Calculated properties

Al2MoSe4 (P-1)
functional: r2SCAN+rVV10
volume: 23 Å³/atom

La3GaP4 (P2/m)
functional: r2SCAN+rVV10
volume: 26 Å³/atom

Sr4ZnO5 (Pca21)
functional: r²SCAN
volume: 16 Å³/atom

CuBiSb2 (P4/nmm)
functional: r2SCAN+rVV10
volume: 27 Å³/atom

MgTa (Pmma)
functional: r²SCAN
volume: 20 Å³/atom

CoMoSe4 (P3m1)
functional: r2SCAN+rVV10
volume: 19 Å³/atom

Ru2O2(SO4) (P21/c)
functional: r2SCAN+U
volume: 11 Å³/atom

MgPtMoO6 (P42nm)
functional: r²SCAN
volume: 11 Å³/atom

FeInSe3 (P3m1)
functional: r2SCAN+rVV10
volume: 25 Å³/atom

Ag2TiNbS4 (P3)
functional: r2SCAN+rVV10
volume: 19 Å³/atom

ScGaN2 (Pnma)
functional: r²SCAN
volume: 11 Å³/atom

BaGeBi2 (I-42d)
functional: r2SCAN+rVV10
volume: 36 Å³/atom

gallium trifluoride (P6322)
functional: r2SCAN+U
volume: 11 Å³/atom
measured: GaF3 (R-3c): volume 11.77 Å³/atom (293 K, diffraction)

Li2Sr12Mn4Ru3O27 (P3)
functional: r2SCAN+U
volume: 13 Å³/atom

MnWO4(SeO3) (R-3m)
functional: r2SCAN+U+rVV10
volume: 13 Å³/atom

Ni2Pd2Au (P-3)
functional: r²SCAN
volume: 14 Å³/atom

Cu2RuTe3 (Cm)
functional: r2SCAN+rVV10
volume: 20 Å³/atom

Hf8Mo8Te35 (P-3), no spin
functional: r2SCAN+rVV10
volume: 29 Å³/atom

ScMgAg (P-62m)
functional: r²SCAN
volume: 21 Å³/atom

NiRh4Bi5 (Cmmm)
functional: r2SCAN+rVV10
volume: 21 Å³/atom

Au2CmBr5 (I41/amd)
functional: r2SCAN+rVV10
volume: 38 Å³/atom

Cs2SiH6 (Fm-3m)
functional: r²SCAN
volume: 17 Å³/atom

Ni3Ga2Ge (Immm)
functional: r²SCAN
volume: 14 Å³/atom

BiCu3SnS4 (Cm)
functional: r2SCAN+rVV10
volume: 21 Å³/atom

Ge2N (Pm)
functional: r²SCAN
volume: 17 Å³/atom

Ga2NbO5 (Cc)
functional: r²SCAN
volume: 12 Å³/atom

TiAg5Hg (P4/nmm)
functional: r²SCAN
volume: 18 Å³/atom

Ba3NbO6 (P1)
functional: r²SCAN
volume: 18 Å³/atom

FeScRuO5 (P21/c)
functional: r2SCAN+U
volume: 14 Å³/atom

SiO2(NO2)(NO3) (R-3m)
functional: r2SCAN+rVV10
volume: 12 Å³/atom

Ba2MgIrO6 (Fm-3m)
functional: HSE06
volume: 13 Å³/atom

InVTe3 (Pnma)
functional: r2SCAN+rVV10
volume: 30 Å³/atom